Simulation summary

In the lab, unstrained La2TiO5 (Pnma) shows a volume of 15.32 Å³/atom (diffraction). We ran PBEsol on orthorhombic La₂TiO₅ ((001) plane strained biaxially by -1%) and found that its volume is 15.1 Å³ per atom. When RuNbO₄ in Cmmm is calculated with PBE (remark: doubtful: it includes the strain energy of another functional's geometry), the formation energy is -1.75 eV per atom.